At the PBEsol level, AlInN4Sc2 (space group No. 6) (biaxial ε_∥ = +1%, (010) plane) shows a volume per atom of 13.4 A^3/atom. At the PET-OMat-S (machine-learned potential) level, As4Zr3 (space group No. 220) shows a volume per atom of 19.6 A^3/atom. According to r²SCAN+D3(BJ)+SOC, K2Li2S4Ti (space group No. 21) has a volume per atom of 23.3 A^3/atom. According to PET-OMat-S (machine-learned potential), Si3GeN4 (space group Pm) has a volume per atom of 13.3 A^3/atom. At the optB88-vdW level, α-tantalum hemicarbide shows a volume per atom of 13.9 A^3/atom. Measurements on Ta2C (P-3m1) find a volume of 13.77 Å³/atom (293 K, diffraction). According to WC, rock-salt yttrium nitride (space group No. 225) (biaxial ε_∥ = +1.5%, (001) plane) has a volume per atom of 14.7 A^3/atom. When unstrained YN (Fm-3m) is measured, the volume is 14.65 Å³/atom (diffraction). According to SevenNet-0+D3(BJ) (machine-learned potential), ZrTeHBr (space group R3m) has a volume per atom of 20.1 A^3/atom. At the PBEsol level, tetragonal PdO (space group P42/mmc) (+1% uniaxial strain along [001]) shows a volume per atom of 12.4 A^3/atom. In experiments on unstrained PdO (P42/mmc), the volume is 12.23 Å³/atom (diffraction). According to r2SCAN, Pb4SSe4Sr (space group No. 71) has a volume per atom of 29.2 A^3/atom. According to PET-OMAD-S (machine-learned potential), Ca3STe2 (space group P-3m1) has a volume per atom of 27.9 A^3/atom. According to vdW-DF2, mercury(II) cyanamide (HgCN2) (space group No. 166) has a volume per atom of 15.7 A^3/atom. As measured, HgCN2 (P21/c) has a volume of 15.25 Å³/atom (diffraction). According to TM, AuLaO2 (space group No. 166) (under an applied pressure of 12 GPa) has a volume per atom of 17.5 A^3/atom.